First-principles data

According to PBEsol, B2 ScRu (space group Pm-3m) has a volume of 15.9 Å³/atom. Experiment gives it a volume of 16.43 Å³/atom (diffraction). At the PBE level, B2 CoAl (remark: doubtful) shows a density of states within about 0.4 eV of the Fermi level of 0.422 states/eV per atom. At the PET-MAD-S 1.6 (machine-learned potential) level, lithium niobite (LiNbO2) (-1.5% (0001) biaxial strain) shows a volume of 9.3 Å³/atom. As measured, unstrained LiNbO2 (P63/mmc) has a volume of 9.66 Å³/atom (diffraction). According to PBEsol, ZrSnS4 (space group I-4) has an elastic constant C33 of 27.69 GPa, an elastic constant C44 of 9.19 GPa, a Poisson's ratio (Hill average) of 0.269, a longitudinal speed of sound in a polycrystal of 2.336 km/s, a transverse speed of sound in a polycrystal of 1.314 km/s and an elastic Debye temperature of 143.6 K.